First-principles data

| compound | space group | system | theory | remark | result | observed |
|---|---|---|---|---|---|---|
| TiNb4 | C2/m | (100)-oriented surface, 13.4 Å thick film | HSE | doubtful: it includes the strain energy of another functional's geometry | specific surface energy 2.5 J m⁻² | - |
| Be2Ge2PSb2As | P1 | - | r²SCAN | - | vt (polycrystal) 3.229 km/s; θD from the mean sound velocity 380.2 K | - |
| Ti2VSi6 | C222 | (001)-oriented surface, 19.4 Å thick film | r²SCAN | - | work function 3.6 eV | - |
| Pd5Au2Zn2 | C2/m | (100)-oriented surface, 11.2 Å thick film | r²SCAN | - | mean nearest-neighbour distance 2.643 Å; film thickness measured between the outermost atomic centers 10.47 Å; closest atom–atom distance 2.580 Å | - |
| La2Ru2Ga | C2/c | - | GGA-PBEsol | - | volume 21 A^3/atom | - |
| NiVO4 | C2/m | - | r²SCAN | - | volume 11 A^3/atom | - |
| AlBNP | P3m1 | (11-20)-oriented surface, 6.3 Å thick film | PET-OMat-S+D3(BJ) (machine-learned potential) | - | specific surface energy 1.7 J m⁻² | - |
| monoclinic double perovskite Sr2CaMoO6 | - | Mo-site Ta, 1 in every 4 substituted | HSE | - | calculated max. energy gap near EF 3.060 eV; calculated energy of the lowest unoccupied state relative to the highest occupied state 0.732 eV; net magnetic moment of the simulation cell (spin only) 1 μB; largest atomic spin magnetic moment 0.258 μB | undoped Sr2CaMoO6 (P21/c): optical gap = 2.7 eV (at room temperature, from the onset of optical absorption) |
| ScRhCoSi2 | I-4m2 | (100)-oriented surface, 5.8 Å thick film | optPBE-vdW | doubtful: it includes the strain energy of another functional's geometry | specific surface energy 2.1 J m⁻² | - |
| In5GaS8 | I-4 | neutral S vacancy (next to 4 In), 28-atom cell, from the pure elements | rev-vdW-DF2 | doubtful: it includes the strain energy of another functional's geometry | energy of formation 1.2 eV | - |
| Sc2InAlN4 | P4mm | Sc-site Ca (site 2 of 2), 1 in every 8 substituted | r²SCAN | doubtful | net magnetic moment of the simulation cell (spin only) 0.376 μB; largest atomic spin magnetic moment 0.038 μB | - |
| PdNi2 | P-3m1 | - | GGA-PBEsol | - | density of states within about 0.2 eV of the Fermi energy 1.616 states/eV per atom; spin polarization near the Fermi level -70.19 %; largest atomic spin magnetic moment 0.753 μB | - |
| La3Fe2N3P2 | I4/mmm | - | GGA-PBEsol | - | compression modulus 169 GPa | - |
| Zr2Ni2Ag | P4/mbm | Al substituting for Ni, 1 in 12 | SevenNet-l3i5 (machine-learned potential) | - | substitutional energy 0.5 eV | - |
| 6R-tantalum disulfide | R3m | Ta-site Ni (site 2 of 2), 1 in every 8 substituted | r2SCAN+D3(BJ) | - | substitutional energy 3.4 eV | - |
| Ir2NiO6 | P4_2/mnm | (001)-oriented surface, 13.9 Å thick film | optB88-vdW | - | magnetic moment per atom 0.2 μB per atom | - |
| B2 VTc | - | - | r2SCAN+SOC | - | ΔHf -0.4 eV atom⁻¹ | - |
| SrMgAg2Zn2 | P-3m1 | - | r²SCAN | - | ΔHf -0.2 eV atom⁻¹ | - |
| D022 Pd3In | - | Pd-site Si (site 2 of 2), 1 in every 24 substituted | r2SCAN+SOC | - | density of states within about 0.4 eV of the Fermi energy 0.400 states/eV per atom | - |
| nickel perrhenate | P-3m1 | Re-site Tc, 1 in every 6 substituted | r2SCAN+rVV10 | - | a-axis lattice constant 5.636 Å; lattice constant c 5.973 Å; average distance from the dopant site to its 4 nearest neighbors 1.713 Å; ΔV_atom/V_atom -0.334 % | - |
| SrY4Se5 | C2/m | - | GGA-PBEsol | - | lowest optical-branch frequency at the BZ center (negative for an imaginary mode) 76.24 cm⁻¹ | - |
| ordered Sc0.75Ga0.25N | C2/m | (010)-oriented surface, 4.7 Å thick film | HSE | - | calculated bandgap energy 1.4 eV | - |
| Li3ScB2O6 | P2_1/c | O-site F (site 3 of 3), 1 in every 24 substituted | r2SCAN+D3(BJ) | - | net magnetic moment of the simulation cell (spin only) 1 μB; largest atomic spin magnetic moment 0.355 μB | - |
| HfAuIn | Cmcm | (001)-oriented surface, 5.1 Å thick film | mBEEF | - | density of states within about 0.2 eV of the Fermi energy 0.758 states/eV per atom | - |